Simulation summary

crystal; symmetry; system; theory; remark; result; experiment
HfFeSb; P63mc; -; SevenNet-0 (machine-learned potential); -; V/N 18.2 A^3/atom; -
LaIr2AsSi; I4mm; -; LAK; -; D(E) averaged from about 0.2 eV below to about 0.2 eV above E_F 0.348 states/eV per atom; -
AgClSrTe; #129; -; r2SCAN meta-GGA; -; calculated minimum direct band gap 1.954 eV; -
antiperovskite Ba3SnO; Pm-3m; -; r2SCAN meta-GGA; -; "cell length a 5.465 Å; density 5.562 g cm⁻³; mean NN distance 2.959 Å; shortest Ba–neighbor distance in the first coordination shell 2.732 Å; longest Ba bond length in the first coordination shell 2.732 Å"; a = 5.448 Å (antiperovskite)
X2-O₅SiY₂; -; under biaxial strain of -1% in the (001) plane; DFT (PBEsol); -; V/N 13.0 A^3/atom; unstrained O5SiY2 (C2/c): volume 13.83 Å³/atom (diffraction)
Ni3Ag2Cu2; C2/m; -; r2SCAN meta-GGA; -; "D(E) averaged from about 0.2 eV below to about 0.2 eV above E_F 0.761 states/eV per atom; electron spin polarization in an energy window around E_F -53.11 %; highest spin moment of any atom 0.525 Bohr magnetons"; -
Co₂Ir; #227; -; MACE-MPA-0 (machine-learned potential); -; V/N 12.2 A^3/atom; -
CdHfF6; Fm-3m; -; mTASK; -; "lowest photon energy hν with α ≥ 10 μm⁻¹ 9.797 eV; optical reflectance for 589 nm light 1.811 %; 589 nm refractive index 1.311; extinction coefficient κ (λ = 589 nm) 0.000; 193 nm refractive index 1.372; extinction coefficient κ (λ = 193 nm) 0.000"; -
C10H14O4Pt; P-1; -; mBJ; doubtful; m_h* (harmonic average over directions) 2.857 m_0; -
Pb₄SeTe₄Zn; #160; -; DFT (PBEsol); -; formation enthalpy -0.21 eV per atom; -
Sr2AgBi; P4/mmm; P4/mmm order with 33% unlike pairs; PET-OMat-S (machine-learned potential); -; ΔE relative to the Fm3̄m configuration 85.86 meV/atom; -
monoclinic FeNbO4; P2/c; +1% biaxial strain in the (001) plane; DFT (PBEsol); doubtful: the gap is so narrow that the bands may be inverted; m_h* (harmonic average over directions) 1.070 m_0; -